First-principles data

Task: estimate the HSE06 hybrid DFT result for the ordered Mg0.4Cd0.6Te(100) surface (I-4m2, #119) (4.6 Å film).
Answer: calculated E_gap 3.00 eV
As measured, Mg0.4Cd0.6Te (alloy, F-43m) has a band gap of 2.35 eV (film, 5 K).

Task: estimate the r2SCAN meta-GGA result for the (110) surface of YSc8 (I4/mmm) (20.7 Å film).
Answer: work function 2.82 eV

Q: What does GGA-PBEsol give for Si incorporated on the Al sublattice (5-fold site) in Al3Ag2La2 (C2/m, #12) (1 in 12)?
A: The substitution energy is -0.29 eV.

Q: What does optB88-vdW give for Ta substituting for Nb in Nb3S4 (P63/m) (1 in 12)?
A: The D(E) averaged from about 0.4 eV below to about 0.4 eV above EF is 0.445 states/eV per atom.

Task: estimate the PBEsol+DMFT result for Bi4Ni (P4/nbm, #125).
Answer: max. long-lived d moment (PM state) 0.045 μ_B, max. instantaneous d moment 0.981 μ_B and quasiparticle mass enhancement factor m*/mb 1.104

Q: What does GGA-PBEsol give for the Cu2NiCo(11-20) surface (P3m1, #156) (7.4 Å film)?
A: The work function is 4.51 eV.

Q: What does HSE06 hybrid DFT give for the GaTi2(001) surface (Cmcm, #63) (6.8 Å film)?
A: The work function is 4.34 eV.

Q: What does HISS+SOC give for Hf incorporated on the Ta sublattice in ordered Ta0.5Nb0.5VN2 (P-6m2, #187) (1 in 4)?
A: The D(E) averaged from about 0.4 eV below to about 0.4 eV above EF is 0.200 states/eV per atom.

Q: What does r2SCAN meta-GGA give for the (010) surface of FePt3Ni4 (Immm) (5.6 Å film)?
A: The calculated E_gap is 0.00 eV.

Task: estimate the r2SCAN meta-GGA result for a two-dimensional crystal of ReWS4.
Answer: ionization energy 5.95 eV

Q: What does DSH give for ordered In0.625Ga0.125Al0.25As (Pm, #6)?
A: The calculated largest eigenvalue gap in the neighborhood of the Fermi level is 1.088 eV and the calculated energy separation between the highest filled and lowest empty states is 1.088 eV.

Task: estimate the r2SCAN meta-GGA result for a neutral Mn-on-Ti antisite defect in MnTi4Se8 (I-4m2, #119) (26-atom cell, from the pure elements) (remark: doubtful).
Answer: defect formation enthalpy ΔHf 1.44 eV

Q: What does HLE17 give for the SnCuSb2(110) surface (I-42d, #122) (10.9 Å film)?
A: The work function is 5.55 eV.

Q: What does GGA-PBEsol give for the (11-20) surface of VPd2Au (R3m) (8.3 Å film)?
A: The D(E) averaged from about 0.2 eV below to about 0.2 eV above EF is 0.913 states/eV per atom.

Task: estimate the r2SCAN meta-GGA result for Pd3Co7 (P-6m2, #187).
Answer: D(E) averaged from about 0.4 eV below to about 0.4 eV above EF 0.867 states/eV per atom, spin polarisation of the electronic states near the Fermi level -68.10 % and max. atomic spin moment ms 2.079 μ_B

Q: What does rev-vdW-DF2 give for a neutral Ga vacancy (site 2 of 2) in ordered In0.5Ga0.5Se (P3m1, #156) (32-atom cell)?
A: The average nearest-neighbor outward relaxation at the defect site is -0.542 angstrom and the maximum atomic displacement in the host lattice is 1.147 angstrom.